First-principles data

Ag3CuAl2 [P3m1] by PET-OMAD-S (machine-learned potential) -> single-crystal elastic constant C44 9.18 GPa, polycrystalline Poisson's ratio ν (Hill average) 0.405, longitudinal wave velocity of the polycrystalline aggregate 4.188 km s⁻¹, transverse acoustic velocity vT in polycrystalline form 1.673 km s⁻¹, Debye temperature from elastic constants 225.7 K
Nb3Au2 [I4/mmm], -1.2% biaxial strain in the (001) plane by DFT-HSE06 -> volume per atom 17.3 Å^3/atom; vs measured: unstrained Nb3Au2 (I4/mmm): volume = 17.34 Å³/atom (diffraction)
Ga4Al2P3As3 [P-4m2] by PET-OMat-S (machine-learned potential) -> single-crystal elastic constant C44 54.98 GPa, polycrystalline Poisson's ratio ν (Hill average) 0.241, hardness (Vickers, empirical estimate) 6.513 GPa, longitudinal wave velocity of the polycrystalline aggregate 5.586 km s⁻¹, transverse acoustic velocity vT in polycrystalline form 3.264 km s⁻¹, Debye temperature from elastic constants 383.2 K
LiAuF4 [I4/mcm] by DFT-PBEsol (remark: doubtful) -> me* 1.71 mₑ
Ga4P3Sb [P3m1] by GFN1-xTB (tight binding) (remark: without LO-TO splitting) -> top zone-centre optical mode 341 cm⁻¹
TiPdCu [I4mm] by DFT-PBEsol -> theoretical VBM–CBM gap 0.00 eV
Ta4Au [I4/m], +2% biaxial strain in the (110) plane by PET-OMAD-S (machine-learned potential) (remark: without LO-TO splitting) -> top zone-centre optical mode 165 cm⁻¹
BaLa2SnO6 [R3], on the lattice of SrLa2SnO6 by DFT-HSE06 -> theoretical VBM–CBM gap 5.08 eV